{"formula": "monticellite (CaMgSiO4)", "xc": "DFT-HSE06", "theoretical direct gap E_g^dir [eV]": 6.52}
{"formula": "Cs3Cu2I5", "sg": "Pnma", "case": "on the r2SCAN+rVV10 structure", "xc": "DD-RSH-CAM with spin-orbit coupling", "theoretical direct gap E_g^dir [eV]": 5.28, "experiment": "optical gap 4.25 eV (as the lowest-energy peak, at 10 K, by photoluminescence excitation spectroscopy, on a single crystal)"}
{"formula": "KSi2P3", "sg": "C2/c", "case": "on the r2SCAN structure", "xc": "LC-ωPBE", "theoretical direct gap E_g^dir [eV]": 6.31}
{"formula": "Na2Ti6O13", "sg": "C2/m", "case": "on the r2SCAN structure", "xc": "HLE17", "theoretical direct gap E_g^dir [eV]": 3.06, "experiment": "band gap 3.5 eV (powder)"}
{"formula": "K2Hg3Sn2S8", "sg": "Aea2", "xc": "DFT-PBEsol", "theoretical direct gap E_g^dir [eV]": 1.89}
{"formula": "NaCl-type KBr", "case": "based on the r²SCAN-rVV10 crystal structure", "xc": "B3LYP", "theoretical direct gap E_g^dir [eV]": 5.99, "experiment": "band gap 7.5 eV (rock-salt, approximate)"}
{"formula": "2-MnP4", "sg": "No. 2", "xc": "PBE0", "theoretical direct gap E_g^dir [eV]": 2.44, "experiment": "MnP4 (monoclinic 8-layer (8L), C2/c): band gap 0.28 eV (single crystal, thermal gap, twice the resistivity activation energy, resistivity vs temperature)"}
{"formula": "TiCl4 (titanium chloride)", "sg": "No. 14", "xc": "r²SCANh", "theoretical direct gap E_g^dir [eV]": 4.59}
{"formula": "antifluorite K2O", "xc": "r²SCAN0", "theoretical direct gap E_g^dir [eV]": 4.66}
{"formula": "triclinic TlSbS2", "xc": "r²SCAN, corrected for spin-orbit coupling", "theoretical direct gap E_g^dir [eV]": 1.67, "experiment": "smallest direct gap 1.69 eV (300 K, reflectivity)"}
{"formula": "CaMn2O4", "sg": "Pbcm", "xc": "r²SCAN0", "theoretical direct gap E_g^dir [eV]": 4.87}
{"formula": "Tl4PbTe3", "sg": "I4/mcm", "case": "on the r2SCAN+rVV10 structure", "xc": "HISS", "theoretical direct gap E_g^dir [eV]": 0.44, "experiment": "band gap 0.19 eV (tetragonal, single crystal, ellipsometry / UV-vis diffuse reflectance)"}
{"formula": "cubic Sc2O3", "sg": "No. 206", "case": "r2SCAN-optimized structure", "xc": "G₀W₀@r²SCAN", "theoretical direct gap E_g^dir [eV]": 6.51, "experiment": "band gap 6.3 eV (bixbyite)"}
{"formula": "KCu3S2", "sg": "C2/m", "case": "on the r2SCAN structure", "xc": "an optimally tuned hybrid with spin-orbit coupling", "theoretical direct gap E_g^dir [eV]": 1.84, "experiment": "band gap 1.46 eV (powder, UV-vis absorption)"}
{"formula": "PtSe2 (platinum selenide)", "sg": "No. 164", "case": "r2SCAN-optimized structure", "xc": "G₀W₀@HSE06", "theoretical direct gap E_g^dir [eV]": 1.43}
{"formula": "Ba3NiTa2O9 (barium nickel tantalum oxide)", "sg": "No. 164", "xc": "r²SCAN0", "theoretical direct gap E_g^dir [eV]": 6.27}
{"formula": "Cs2AgBiBr6 (cesium silver bismuth bromide)", "sg": "No. 225", "case": "based on the r²SCAN-rVV10 crystal structure", "xc": "G₀W₀@r²SCAN, plus r²SCAN's shift by spin-orbit coupling", "theoretical direct gap E_g^dir [eV]": 3.01, "experiment": "Cs2AgBiBr6 (Fm-3m): smallest direct gap 2.5 eV (film, optical absorption)"}
{"formula": "Dy4 Ga1 S9 Sb1", "sg": "No. 41", "xc": "AM05", "remark": "4f levels left out", "theoretical direct gap E_g^dir [eV]": 2.20, "experiment": "band gap 2.58 eV (orthorhombic)"}
{"formula": "cotunnite-type SrH2", "sg": "Pnma", "xc": "revPBE+D3", "theoretical direct gap E_g^dir [eV]": 3.95}
{"formula": "ordered GaSn0.5Ge0.5S3", "sg": "No. 43", "case": "based on the r²SCAN-rVV10 crystal structure", "xc": "DD-r²SCANH with spin-orbit coupling", "theoretical direct gap E_g^dir [eV]": 2.53}
{"formula": "Ca2AlNbO6", "sg": "P21/c", "xc": "PBE+D3", "theoretical direct gap E_g^dir [eV]": 3.68}
{"formula": "KIO4", "sg": "I41/a", "xc": "DFT (LDA)", "theoretical direct gap E_g^dir [eV]": 2.27}
{"formula": "K2O2 (potassium oxide)", "sg": "No. 64", "xc": "vdW-DF3-opt2", "theoretical direct gap E_g^dir [eV]": 2.48}
{"formula": "Rb2CuVS4", "sg": "Fddd", "case": "on the r2SCAN+rVV10 structure", "xc": "CAM-B3LYP", "theoretical direct gap E_g^dir [eV]": 5.39}
{"formula": "Cl5 Hg7 In1 S6", "sg": "No. 2", "case": "based on the r²SCAN-rVV10 crystal structure", "xc": "G₀W₀@r²SCAN", "theoretical direct gap E_g^dir [eV]": 2.82}
{"formula": "SrBi2Nb2O9", "sg": "Cmc21", "case": "on the r2SCAN structure", "xc": "G₀W₀@r²SCAN", "theoretical direct gap E_g^dir [eV]": 3.98, "experiment": "band gap 3.43 eV (orthorhombic)"}
{"formula": "CsMnBr3 (cesium manganese bromide)", "sg": "No. 194", "xc": "r²SCAN+D4", "theoretical direct gap E_g^dir [eV]": 3.29}
{"formula": "chalcopyrite CdSiAs2", "case": "r2SCAN-optimized structure", "xc": "G₀W₀@PBE", "theoretical direct gap E_g^dir [eV]": 1.24, "experiment": "band gap 1.6 eV"}
{"formula": "Hg2 O4 S1", "sg": "No. 13", "xc": "HSE06, corrected for spin-orbit coupling", "theoretical direct gap E_g^dir [eV]": 4.27}
{"formula": "zinc-blende InAs", "sg": "No. 216", "case": "based on the r²SCAN-rVV10 crystal structure", "xc": "B3LYP", "theoretical direct gap E_g^dir [eV]": 0.52, "experiment": "band gap 0.36 eV"}
{"formula": "IrS2 (iridium sulfide)", "sg": "No. 62", "case": "r2SCAN-optimized structure", "xc": "r²SCANh", "theoretical direct gap E_g^dir [eV]": 1.20, "experiment": "optical gap 0.9 eV (orthorhombic, polycrystal, p-type)"}
{"formula": "tetragonal CsAuI3 perovskite", "sg": "No. 139", "case": "based on the r²SCAN-rVV10 crystal structure", "xc": "DD-RSH-CAM", "theoretical direct gap E_g^dir [eV]": 0.89, "experiment": "optical gap 1.31 eV (distorted perovskite, optical reflectivity)"}